First-principles data

Crystal & Symmetry & Case & Method & Remark & Maximum local spin moment [μB] & expt. \\
\hline
LiFeS2O8 & C2/m & -1.5% biaxial strain in the (100) plane & PBE+U & - & 4.174 & unstrained LiFeS2O8 (P21/c): ordered moment = 4.33 μB (for Fe, 1.85 K, neutron powder diffraction) \\
orthorhombic titanium vanadium oxide TiVO4 & #30 & (100) in-plane biaxial strain of -3.6% & LDA+U & - & 0.983 & - \\
cubic lead iron niobium oxide Pb2FeNbO6 & #225 & - & r2SCAN meta-GGA & - & 4.130 & PbFe0.5Nb0.5O3 (alloy, rhombohedral perovskite, R3): ordered moment = 0.8 μB (polycrystal, for Fe, 77 K, neutron diffraction) \\
CoHfF6 & Cmme & - & PBE+U & - & 2.820 & - \\
Cs2Mn6O7 & P42/mnm & - & r2SCAN meta-GGA & - & 4.470 & - \\
FeC2N2O2 & C2/m & - & rev-vdW-DF2 & - & 3.521 & - \\
monoclinic cadmium manganese zinc sulfide CdMn2ZnS4 & #6 & - & HSE06 hybrid DFT & not the ground state & 4.497 & - \\
CrPSe4 & - & ultrathin sheet, biaxial strain ε∥ = +3% & HSE06 hybrid DFT & - & 3.161 & - \\
tetragonal rhenium manganese oxide Re2MnO6 & #136 & - & r2SCAN meta-GGA & - & 4.400 & - \\
trigonal rubidium yttrium vanadium oxide Rb3YV2O8 & #164 & - & r2SCAN meta-GGA & - & 0.000 & - \\
monoclinic molybdenum chromium silicide MoCrSi2 & #4 & (001) in-plane biaxial strain of -2.4% & GGA-PBE & doubtful & 1.319 & - \\
monoclinic AgCoGe2O6 & #15 & - & r2SCAN meta-GGA & - & 3.030 & - \\